[HSE06@PBE] (111)-oriented H2Sr surface in Fm-3m, No. 225, d_slab = 10.2 Å: theoretical smallest direct gap = 3.914 eV
[SevenNet-l3i5 (machine-learned potential)] Cd2Te3Zn in I-4m2, No. 119, manganese dopant on a zinc site, substitution level 1/5: substitution energy = 0.61 eV
[r²SCAN] CdMgO6Sn2 in R3, No. 146, neutral tin vacancy (site 1 of 2), cell size N_atoms = 40: net spin moment of the cell = 4 μB, largest spin moment on one atom = 0.572 μB
[PBE] (11-20)-oriented AsPTa2 surface in P-6m2, No. 187, d_slab = 10.0 Å (remark: doubtful: it includes the strain energy of another functional's geometry): surface energy = 2.30 J/m2
[optB88-vdW] Sr2Pd2In in C2/c: density of states within about 0.4 eV of the Fermi level = 0.481 states/eV per atom
[HSE06@PBE] (11-20)-oriented CdSSeZn surface in R3m, No. 160, d_slab = 8.0 Å: theoretical smallest direct gap = 2.701 eV; vs experiment: Cd0.5Zn0.5S0.5Se0.5 (wurtzite, P63mc): band gap 2.45 eV (film, 300 K, optical transmission)
[PBEsol] C3NZr4 in Pm-3m, No. 221: density of states within about 0.4 eV of the Fermi level = 0.215 states/eV per atom
[SevenNet-0 (machine-learned potential)] MgO2Zn in P3m1, No. 156: shear modulus (Hill average) = 44.04 GPa, Young's modulus (Hill average) = 118.1 GPa, elastic constant C11 = 187.6 GPa, elastic constant C12 = 102.7 GPa, elastic constant C13 = 88.52 GPa, elastic constant C33 = 180.5 GPa
[r2SCAN+rVV10] (010)-oriented AlGaS3 surface in Cc, No. 9, d_slab = 12.8 Å: ionization energy = 6.71 eV
[PBE+rVV10L] orthorhombic TiNiSi in Pnma: density of states within about 0.4 eV of the Fermi level = 0.558 states/eV per atom
[PBE+D3(BJ)] Se2Te2TiZr in P2/m, No. 10, neutral zirconium-on-titanium antisite defect, -0.8% biaxial strain in the (001) plane of the ordered structure, 24-atom supercell: mean outward shift of the defect site's first shell of neighbours = 0.093 Å, largest shift of a host atom = 0.098 Å
[optB86b-vdW] galena (PbS) in Fm-3m, No. 225 (remark: doubtful: it includes the strain energy of another functional's geometry): energy of formation = -0.69 eV/atom; vs experiment: formation enthalpy -100 kJ/mol (298 K)
[LDA] (10-10)-oriented HfN surface in P63/mmc, No. 194, d_slab = 8.1 Å: density of states within about 0.2 eV of the Fermi level = 0.330 states/eV per atom
[PBE] (110)-oriented Cl6CsKSn surface in F-43m, No. 216, d_slab = 11.2 Å: ionization energy = 7.24 eV
[WC] ZrTiSi4 in F222, (110) surface, 8.5 Å film: density of states within about 0.2 eV of the Fermi level = 0.603 states/eV per atom
[PBE] HfTiGeSi3 in C2, (100) surface, 6.5 Å film: mean distance to the nearest neighbour = 2.597 Å, distance between the film's outermost nuclei = 4.475 Å, shortest distance between two atoms = 2.544 Å
[LAK] Al3N2P in P3m1, No. 156: density of states within about 0.4 eV of the Fermi level = 0.026 states/eV per atom
[PBEsol] (010)-oriented BiNaS2 surface in Fdd2, No. 43, d_slab = 5.8 Å: surface energy = 0.29 J/m2
[PET-MAD-S 1.6 (machine-learned potential)] GeSi5W3 in Imm2, No. 44: lowest optical phonon at the zone centre (negative if imaginary) = 132.5 cm⁻¹
[LDA] Bi3SbSe3Te3 in Cm, No. 8, ultrathin sheet, 2 monolayers: hole mass (harmonic mean over directions) = 0.341 m_e
[PET-OMat-S+D3(BJ) (machine-learned potential)] BrClN2Zr2 in R3m, No. 160, ultrathin sheet, layer count 1: energy of formation = -1.94 eV/atom
[MACE-MPA-0 (machine-learned potential)] LaSbSc in I4/mmm, No. 139: volume = 28.8 Å³/atom
[PBEsol] AlGaIn2O6 in P-6m2, No. 187, neutral oxygen vacancy (next to 1 Ga and 3 In), cell size N_atoms = 30: mean outward shift of the defect site's first shell of neighbours = -0.033 Å, largest shift of a host atom = 0.159 Å
[PBEsol] tsumgallite (GaHO2), (010) face, d_slab = 7.4 Å: distance between the film's outermost nuclei = 6.389 Å, shortest distance between two atoms = 1.010 Å
[HSE06] (100)-oriented Mg5S3Te2 surface in I-4m2, No. 119, d_slab = 6.4 Å: ionization energy = 5.74 eV
[PBE0@PBE] Al2CdO3S in R-3m, No. 166: theoretical band gap = 3.60 eV
[spline MEAM (force field)] (001)-oriented Ti surface in Fm-3m, No. 225, d_slab = 18.3 Å: surface energy = 1.51 J/m2; vs experiment: Ti (phase not stated): mean surface energy 1.69 J/m² (at melting point)
[r²SCAN] (0001)-oriented InO3Sc surface in R-3, No. 148, d_slab = 14.2 Å: surface energy = 1.37 J/m2
[r²SCAN] trigonal Te in P3121, No. 152 (remark: doubtful: the gap is so narrow that the bands may be crossed or inverted): theoretical band gap = 0.14 eV; vs experiment: band gap 0.32 eV (298 K)
[LDA] beta-InSe (remark: doubtful: the gap is so narrow that the bands may be inverted): hole mass (harmonic mean over directions) = 0.088 m_e; vs experiment: InSe (γ, R3m): hole mass 0.73 m_e (in the basal plane, photoluminescence)
[MACE-MPA-0+D3(BJ) (machine-learned potential)] ZrPdSn in F-43m: energy of formation = -0.78 eV/atom
[PBE] R8 Ge in R-3, C substituting for Ge (site 1 of 2), 1 in 32: density of states within about 0.4 eV of the Fermi level = 0.158 states/eV per atom